Simulation summary

* Br$_5$Cs$_4$Tl (No. 79), -0.5% biaxial strain in the (001) plane: r²SCAN (remark: without LO-TO splitting) highest phonon wavenumber at q = 0 (without LO–TO splitting) 88 cm⁻¹
* AgCu2I4 (P-42m), +1.2% biaxial strain in the (001) plane: PET-MAD-S 1.6 (machine-learned potential) energy relative to the unstrained structure 0.786 meV atom⁻¹, mean in-plane stress σ$_∥$ (positive = tensile) 0.324 GPa
* rock-salt magnesium selenide (No. 225), -3% uniaxial strain along [111]: HSE (remark: without LO-TO splitting) highest phonon wavenumber at q = 0 (without LO–TO splitting) 192 cm⁻¹
* Ga$_2$GeTe (No. 122): r²SCAN lowest optical phonon frequency at Γ (imaginary shown as negative) 61.27 cm⁻¹
* Ta2RuCu (Cmmm): HSE (remark: without LO-TO splitting) highest phonon wavenumber at q = 0 (without LO–TO splitting) 221 cm⁻¹
* SnTi$_3$ (No. 221), -1.6% biaxial strain in the (001) plane: HSE lowest optical phonon frequency at Γ (imaginary shown as negative) 101.5 cm⁻¹
* CuGaHfPd (No. 216): MACE-MPA-0 (machine-learned potential) Voigt–Reuss–Hill shear modulus 17.27 GPa, Young's modulus (Voigt–Reuss–Hill average) 49.75 GPa, elastic tensor component C$_{11}$ 140.4 GPa, elastic tensor component C$_{12}$ 136.4 GPa, elastic tensor component C$_{44}$ 48.38 GPa, VRH Poisson's ratio 0.440
* BaCaFeO$_6$Sr (No. 216): LDA net magnetization 0.40 μB per atom
* sodium tantalate (No. 148): GGA-PBEsol ΔH$_f$ -2.68 eV per atom [experimental value: NaTaO3 (orthorhombic perovskite, Pnma): formation enthalpy -1378 kJ/mol, or -2.856 eV/atom (powder, 298 K, oxide melt solution calorimetry with thermochemical cycle)]
* ordered CdSe$_{0.8}$Te$_{0.2}$ (No. 160): Stillinger-Weber (force field) volume per atom 28.9 Å³/atom
* As$_2$Cd$_2$PSbSi$_2$ (No. 5): LDA (remark: without LO-TO splitting) highest phonon wavenumber at q = 0 (without LO–TO splitting) 452 cm⁻¹
* zinc-blende beryllium sulfide (No. 216), +2% uniaxial strain along [001]: r²SCAN energy relative to the unstrained structure 2.262 meV atom⁻¹, tension-positive uniaxial stress 2.605 GPa
* GaNiRu$_2$ (No. 123): PET-OMat-S (machine-learned potential) ΔH$_f$ -0.02 eV per atom
* AsIn$_2$LiS$_2$ (No. 119): HSE calculated smallest direct gap 1.591 eV
* CrIrSe (No. 63): HSE06+D3(BJ) calculated E$_g$ 0.00 eV
* GeI$_4$Si$_3$Te$_4$ (No. 1), -0.75% biaxial strain in the (010) plane: HSE06+D3(BJ) calculated E$_g$ 1.36 eV
* GePRu$_2$Y (No. 107): PET-OMat-S (machine-learned potential) (remark: without LO-TO splitting) highest phonon wavenumber at q = 0 (without LO–TO splitting) 358 cm⁻¹
* SnCd5Se5Te (P3m1): HSE calculated E$_g$ 0.00 eV
* Hf4SnPbAs6 (I-42m), on the lattice of Hf4PbGeAs6: HSE DOS within ~0.4 eV of E$_F$ 0.332 states/eV per atom
* ordered Ba$_{0.25}$Ca$_{0.75}$Te (No. 123): LDA calculated smallest direct gap 1.399 eV
* LaSc<sub>2</sub>NC<sub>2</sub> (No. 164), on the lattice of LaSc2NO2: r²SCAN (remark: without LO-TO splitting) highest phonon wavenumber at q = 0 (without LO–TO splitting) 576 cm⁻¹
* TiMnCoSn (F-43m): LDA DOS within ~0.2 eV of E$_F$ 0.306 states/eV per atom, average v$_F$ 1.599 10⁵ m/s
* ordered TaAs$_{0.25}$P$_{1.75}$ (No. 1): r²SCAN theoretical density 8.671 g/cm^3, average nearest-neighbor distance ⟨d$_{NN}$⟩ 2.473 Å, a-axis length 4.751 Å, unit cell dimension b 6.604 Å, unit-cell edge length c 6.857 Å, ⟨d$_{NN}$⟩ for P 2.446 Å
* F$_6$FeSc (No. 148): LDA+U largest local spin magnetic moment μ$_{spin}$ 4.243 μ_B
* Ag$_2$AuCa$_3$Pt$_3$Sr$_3$ (No. 5), +2.4% biaxial strain in the (100) plane: HSE calculated E$_g$ 0.00 eV
* HfO$_8$TiZr$_2$ (No. 111), +1% biaxial strain in the (100) plane: GGA-PBEsol static dielectric constant ε$_0$ 31.8
* Ge$_2$S$_3$ (No. 148), -2% uniaxial strain along [0001]: r²SCAN+rVV10 energy relative to the unstrained structure 0.355 meV atom⁻¹, tension-positive uniaxial stress -0.294 GPa
* AuBiS$_2$ (No. 166), +0.75% biaxial strain in the (0001) plane: N12 energy relative to the unstrained structure 0.311 meV atom⁻¹, mean in-plane stress σ$_∥$ (positive = tensile) 0.371 GPa
* F$_6$In$_2$Ti (No. 12): r²SCAN (remark: doubtful: it relaxed to a cell whose proportions differ from the given one's by over 8%) static dielectric constant ε$_0$ 25.7
* niobium tetrafluoride (No. 139), -1% uniaxial strain along [100]: rVV10 lowest optical phonon frequency at Γ (imaginary shown as negative) 95.22 cm⁻¹
* CaHfIr$_2$Nb (No. 119): GGA-PBEsol electrical resistivity at 300 K 26.7 μΩ cm
* Li4HgN2 (R-3m): PET-OMAD-S (machine-learned potential) Voigt–Reuss–Hill shear modulus 46.53 GPa, Young's modulus (Voigt–Reuss–Hill average) 113.3 GPa, elastic tensor component C$_{11}$ 120.1 GPa, elastic tensor component C$_{12}$ 22.31 GPa, elastic tensor component C$_{13}$ 28.44 GPa, elastic tensor component C$_{33}$ 230.2 GPa